When the (110) surface of ordered NaIn₀.₅Al₀.₅Sn₂ (space group P2₁) is calculated with r2SCAN meta-GGA (remark: may be polar), the surface energy σ is 0.60 J/m2.
When InCo₄CuSe₈ (space group F4̄3m) is calculated with r2SCAN meta-GGA, the ΔEf is -0.38 eV atom⁻¹.
We ran r²SCAN+rVV10 on Ga₂InSb₃ (space group Cc) and found that its density is 5.65 g/cm3, its decomposition energy ΔEd (compound minus competing phases) is 7 meV per atom and its cohesive energy Ec is 3.05 eV atom⁻¹.
We ran r2SCAN meta-GGA on BiN (bismuth(III) nitride) (space group R3m) and found that its density is 10.21 g/cm3 and its cohesive energy Ec is 2.81 eV atom⁻¹.
When the (101̄1) surface of Co₃Mn₃Ge₂Si (space group P6̄2m) is calculated with r2SCAN meta-GGA, the surface energy σ is 1.61 J/m2.
When Si3O6I (space group C2/m) (no spin) is calculated with r²SCAN+rVV10, the ΔEf is -2.69 eV atom⁻¹.
When SnSrSe₂ (space group R3̄m) is calculated with r²SCAN+rVV10, the elastic shear modulus is 29 GPa and the modulus of elasticity in tension is 72 GPa.
When alpha-sodium ferrite is calculated with r²SCAN+U, the ΔEf is -1.80 eV atom⁻¹. Measurements on it find a formation enthalpy of -698 kJ/mol, or -1.81 eV/atom (trigonal, 298 K).
When ordered CdSb₀.₂₅P₀.₇₅ (space group Pc) (temperature: 300) is calculated with Boltzmann equation in r²SCAN+rVV10, the r2SCAN BTE lattice thermal conductivity at 300 K, averaged over x, y and z is 0.85 W/m-K, the lattice contribution to the thermal conductivity along the least conducting axis at 300 K, calculated by solving the BTE with the r²SCAN functional is 0.75 W/m-K, the κL,max/κL,min at 300 K (r2SCAN, BTE) is 1.29, the average phonon broadening relative to mode frequency at 300 K from the BTE with the r2SCAN functional is 2.98 % and the off-diagonal fraction κOD/κL at 300 K (BTE, r2SCAN) is 16.37 %.
When Sc2Os3Si (space group P63/mmc) is calculated with r2SCAN meta-GGA, the ΔEf is -0.55 eV atom⁻¹.
When MgO (magnesium monoxide) (temperature: 300) is calculated with Boltzmann equation in PET-MAD, on a structure that the potential relaxed and DFT didn't, the κC/(κP + κC) at 300 K (phonon BTE, ML potential) is 0.45 %, the four-phonon scattering fraction for heat-carrying phonons at 300 K (BTE, MLIP) is 10.2 %, the phonon MFP at 50% of cumulative κL at 300 K from the Boltzmann transport equation with an MLIP is 33.9 nm, the lattice thermal conductivity κa at 300 K (Boltzmann transport, ML potential) is 54.26 W/m-K, the lattice thermal conductivity along the b axis at 300 K from the Boltzmann transport equation with a machine-learning potential is 54.26 W/m-K and the c-axis lattice thermal conductivity at 300 K from the Boltzmann transport equation with a machine-learned potential is 54.26 W/m-K. Experiment gives it a thermal conductivity of 42 W/(m K) (298 K) and a thermal conductivity of 52 W/(m K) (300 K, handbook value).
We ran r²SCAN+rVV10 on ordered YTe₀.₇₅Se₀.₂₅ (space group P3̄m1) and found that its ΔEf is -1.70 eV atom⁻¹.
We ran r²SCAN+rVV10 on ordered PbTe₀.₅Se₀.₅ (space group I4₁/amd) and found that its magnetic moment is 0.00 μ_B/atom.
When V₂Ga₂PtTe₇ (space group P6₃/mmc) is calculated with r²SCAN+D4, the density is 6.67 g/cm3 and the decomposition energy ΔEd (compound minus competing phases) is 33 meV per atom.
We ran rev-vdW-DF2 on Bi2AsS2 (space group C2/m) and found that its magnetic moment is 0.00 μ_B/atom.
We ran r2SCAN meta-GGA on V₂ZrAlO₆ (space group R3) and found that its magnetic moment is 0.00 μ_B/atom.